As measured, CuMgSb (F-43m) has a volume of 19.55 Å³/atom (diffraction). We ran LDA on half-Heusler CuMgSb in F-43m, cubic and found that its atomic volume is 18.8 Å³ per atom.

We ran LDA on AgMg4Zn in Cmmm, orthorhombic and found that its atomic volume is 18.9 Å³ per atom.

We ran LDA on CaHfNa2Te4 in P2/m, monoclinic and found that its atomic volume is 28.3 Å³ per atom.

We ran HSE06 on SbSrTi in I4/mmm, tetragonal (-0.5% isotropic strain within the (110) plane) and found that its atomic volume is 27.4 Å³ per atom.

When GeSbTe3 in R3m, rhombohedral (uniaxial strain ∥ [1-100]: -2.4%) is calculated with optB88-vdW, the atomic volume is 31.0 Å³ per atom.

When Al4CuTi in Amm2, orthorhombic is calculated with r2SCAN, the atomic volume is 14.8 Å³ per atom.

We ran PBEsol on Ca3Se4Sn in P4/mmm, tetragonal and found that its atomic volume is 25.7 Å³ per atom.

We ran MACE-MPA-0 (machine-learned potential) on PdPt3 in I4/mmm, tetragonal and found that its atomic volume is 15.5 Å³ per atom.